| Crystal | Symmetry | System | Functional | Calculated energy band gap [eV] | experiment |
|---|---|---|---|---|---|
| Ga2Al2B2As5P | C2 | - | TPSSh | 1.16 | - |
| PbSnO3 | R-3 | - | HSE12s+SOC | 4.15 | PbSnO3 (Fd-3m): band gap 2.8 eV (powder, UV-vis diffuse reflectance) |
| wurtzite-derived Zn2PN3 | - | - | r2SCAN | 3.17 | band gap 4.2 eV (powder, N K-edge X-ray emission and absorption spectroscopy) |
| Mo2Zn | P-3m1 | (10-10) slab, 15.3 Å film | PBEsol | 0.00 | - |